Computed values

Formula, Space group, System, Theory, Remark, Cell volume per atom [Å³/atom], measured
LuTe (lutetium monotelluride), #129, -, GGA-PBEsol, -, 26, LuTe (Fm-3m): volume = 26.48 Å³/atom (diffraction)
Y6Pd2Li3Ag, I4mm, -, GGA-PBEsol, -, 23, -
Sn2BaTl2Te4, #12, -, optB88-vdW, -, 38, -
Ag4PdSr, #187, -, r²SCAN, -, 21, -
Hg2Cd4STe5, #156, -1% (0001) biaxial strain, HSE06, -, 33, -
LuOF (lutetium oxide fluoride), #14, -, r2SCAN+SOC, -, 13, -
α-NSe, -, at 1 GPa, r2SCAN+D3(BJ), -, 17, -
GaInCuAuTe4, #82, -, vdW-DF-cx, -, 31, -
InZn2AgSe4, #121, -1.5% (001) biaxial strain, PET-OMat-S+D3(BJ) (machine-learned potential), -, 25, -
MoCs2OBr5, #107, -, r²SCAN, -, 35, -
Be2TeO, P-4m2, -, GGA-PBEsol, -, 13, -
Ti3Cu2, I4/mmm, -, r²SCAN, -, 15, -
YFrTe2, #194, -, GGA-PBEsol, -, 39, -
ZnCd2CaSe4, #160, at 2 GPa, rev-vdW-DF2, -, 28, -
RuNb4, #166, -, PET-OMat-S (machine-learned potential), -, 17, -
AlNi4La, #65, -, LDA, -, 14, -
SrNi2Ge, P63/mmc, -, r²SCAN, -, 19, -
LuBrI2, #11, +1.5% (010) biaxial strain, HSE06+D3(BJ), -, 35, -
In8As5Sb3, #160, -, r²SCAN, -, 31, -
ZnV2Zr3, #123, -, BEEF-vdW, not the ground state; doubtful, 19, -
In2CdBa2O6, #12, -, r2SCAN+D3(BJ)-ATM, -, 17, -
In4SeS3, #6, -, rVV10, -, 28, -
ZrSiC2, Pmn21, -, PET-MAD-S 1.6 (machine-learned potential), -, 12, -
In2BiTe, R-3m, -, LDA, -, 29, -
ZnHg3Y4, #123, at 8 GPa, GGA-PBEsol, -, 22, -
In2ZrY, #225, -, HSE06, -, 24, -
PbLi2Se3, #44, -, SevenNet-0 (machine-learned potential), doubtful: it relaxed to a cell whose proportions differ from the given one's by over 8%, 26, -
Tl2NaKI4, #10, -, r²SCAN, -, 42, -
ScKS2, #164, -, LDA, -, 22, "ScKS2 (R-3m): volume = 22.76 Å³/atom (292 K, diffraction)"
CuBa2O2F2, #139, -, r2SCAN+D3(BJ), -, 16, -
ZnCd2MgO4, #6, -, MACE-MPA-0 (machine-learned potential), -, 14, -
Na4Fr4Te3Se, #107, +1% [110] uniaxial strain, HSE06, -, 40, -